- KYS<sub>2</sub> [R-3m], +2% biaxial strain in the (11-20) plane, other dimensions held: PET-OMAD-S (machine-learned potential) lowest zone-center optical phonon frequency (negative if imaginary) 89.09 cm^-1
- CdSiN<sub>2</sub> [I-42d]: HSE06 theoretical smallest direct gap 3.630 eV
- Ti<sub>2</sub>Nb<sub>3</sub>CN<sub>4</sub> [P-6m2]: MS-PBEl volume 11 Å³/atom
- zinc-blende Si<sub>0.5</sub>Ge<sub>0.5</sub>, +2.4% biaxial strain in the (111) plane: PBEsol (remark: without LO-TO splitting) highest phonon wavenumber at q = 0 (without LO–TO splitting) 400 cm^-1; vs measured: Si0.5Ge0.5 (diamond-type random alloy, Fd-3m): highest zone-centre phonon = 490 cm⁻¹ (film, 300 K, Raman scattering)
- ordered Cd<sub>0.2</sub>Zn<sub>0.8</sub>S<sub>0.6</sub>Te<sub>0.4</sub> [R3m], +1.5% biaxial strain in the (11-20) plane: PBEsol volume 24 Å³/atom
- NbLiCu<sub>4</sub> [F-43m], on the lattice of NbPdCu4: PBEsol electron-phonon mass enhancement parameter λ 0.380, mean free path l<sub>e</sub> of conduction electrons at 300 K 3.507 nm
- LaBiO2Te [I4mm]: PBEsol theoretical smallest direct gap 1.248 eV
- NiGaGe [P4/nmm]: r2SCAN average DOS within approximately ±0.2 eV of the Fermi level 0.348 states/eV per atom, Drude plasma energy ħω_p averaged over directions 5.595 eV, ab-plane unscreened plasma frequency 6.077 eV, free-carrier plasma energy in the c direction 4.481 eV, direction-averaged resistivity scaling figure of merit (ρ<sub>0λ</sub>) 11.60 10⁻¹⁶ Ω m², in-plane ρλ product 10.06 10⁻¹⁶ Ω m²
- GeSi<sub>5</sub> [I-4m2], -2.4% uniaxial strain along [001], other dimensions held: LDA theoretical band gap 0.2 eV
- ordered Mg<sub>0.5</sub>Cd<sub>0.5</sub>SiSbAs [C2]: LDA highest zone-center phonon frequency of the computed cell 366.9 cm^-1
- MgGaScSe₂Te₂ [#5], with the lattice vectors of MgGaAlSe₂Te₂: HISS theoretical band gap 2.2 eV
- LaY<sub>2</sub>Au<sub>2</sub>Zn [I4mm]: vdW-DF-C09 (remark: doubtful: it includes the strain energy of another functional's geometry) formation enthalpy -0.6 eV/atom